| compound | symmetry | system | method | result | measured |
|---|---|---|---|---|---|
| orthorhombic tantalum pentoxide | Pmmn | biaxial ε∥ = -0.75%, (100) plane | PET-OMAD-S (machine-learned potential) | average volume per atom 13.6 Å³/atom | unstrained Ta2O5 (Pmmm): volume 12.73 Å³/atom (diffraction) |
| monoclinic O5 Sn2 W1 | C2/m | - | DFT (PBE) | hole conductivity effective mass (directional harmonic mean) 1.753 m_e | - |